DFT results

r2SCAN meta-GGA gives Mn3Co6Ge2Si in Immm a ΔE_f of -0.34 eV atom⁻¹. RPBE against the same mixture relaxed again predicts that Li3DyS3 in P-31m (compare: mixture) has an E_RPBE(compound) − E_RPBE(competing-phase mixture) of 27 meV/atom. DFT (PBE) gives SrB2O2F4 in P21/c a net magnetic moment μ of 0.00 μB per atom. In experiments on BaGaSiH (P3m1), the volume is 21.11 Å³/atom (diffraction). r2SCAN meta-GGA gives BaGaSiH in P63/mmc a cell volume per atom of 20.8 A^3/atom. the Wannier-Mott model (on r2SCAN's masses and permittivity) gives Cs2TiS3 in Cmcm an exciton binding energy in the hydrogenic Wannier model of 0.360 eV and an exciton radius in the hydrogenic Wannier-Mott model of 4.3 Å. r2SCAN+rVV10 predicts that Cr2Se2BrCl in Pmm2 (remark: the magnetic order is undecided) has a net magnetic moment μ of 1.00 μB per atom. r2SCAN meta-GGA gives Li2OsNbO6 in Pc a ΔE_f of -2.14 eV atom⁻¹. optB86b-vdW predicts that Tm(OH)3 in R3c has a ΔE_f of -2.00 eV atom⁻¹. In experiments on Li2MoO4 (R-3), the density is 3.03 g/cm³ (single crystal). DFT (PBE) predicts that Li2MoO4 in I-42m has a density ρ of 2.94 g/cm^3, a formation energy ΔE_cp relative to the most competing phases of 56 meV/atom and a cohesive energy of 5.30 eV atom⁻¹. r2SCAN+U predicts that Ni4Mn5F18 in P321 has a ΔE_f of -2.64 eV atom⁻¹. HSE06 with spin-orbit coupling gives chalcopyrite CuInTe2 a fraction of the CBM spin texture along a single axis (HSE06) of 50 %, an overall single-axis fraction of the CBM spin texture (HSE06) of 50 %, a valley splitting Δ_v of the valence band edge at the HSE06 level of 0.000 meV and a direct–fundamental bandgap difference ΔE_g in HSE06 with SOC of 0.00 eV. r2SCAN+U predicts that NaUO3 in Pnma has a shear modulus of elasticity of 58.3 GPa. DFT-LDA gives C15 CaNi2 in Fd-3m (compare: elements) a V_0 (LDA) of 14.06 A^3/atom, a LDA formation energy of -0.238 eV atom⁻¹ and a largest magnetic moment on any atom from DFT-LDA of 0.00 Bohr magnetons. r2SCAN+U predicts that Tl2MnF6 in F-43m has an energy of the lowest non-ferromagnetic order relative to the ferromagnetic state of -33.8 meV per magnetic atom. r2SCAN meta-GGA gives Li3Ti3O7 in R3 a maximum on-site magnetic moment of 0.27 Bohr magnetons. r2SCAN+U predicts that CoThI5Br in P-1 has a ΔE_f of -1.06 eV atom⁻¹. When Ga2O (phase not stated) is measured, the formation enthalpy is -85 kcal/mol (298 K). r2SCANh predicts that Ga2O in P-3m1 has a ΔE_f of -0.62 eV atom⁻¹. r2SCAN meta-GGA predicts that NaLi(N3)2 in C2/m has a density ρ of 1.93 g/cm^3, a formation energy ΔE_cp relative to the most competing phases of 37 meV/atom and a cohesive energy of 4.06 eV atom⁻¹. r2SCAN meta-GGA predicts that Sr2GaNbO6 in I4/m has a density ρ of 5.88 g/cm^3, a formation energy ΔE_cp relative to the most competing phases of -28 meV/atom and a cohesive energy of 5.97 eV atom⁻¹. r2SCAN meta-GGA predicts that RbLu2AsS2 in P-3m1 has a ΔE_f of -1.96 eV atom⁻¹. r2SCAN meta-GGA predicts that NdPaRu3Si3 in P4/nmm (no spin) has a bulk modulus of 130 GPa. r2SCAN meta-GGA predicts that BiCuF6 in P21/c has a theoretical energy gap of 0.91 eV. r2SCAN meta-GGA gives ZnNi3Fe2O8 in R-3m (remark: the magnetic order is undecided) a net magnetic moment μ of 0.43 μB per atom. r2SCAN meta-GGA predicts that LiHgVO4 in P1 has a ΔE_f of -1.92 eV atom⁻¹.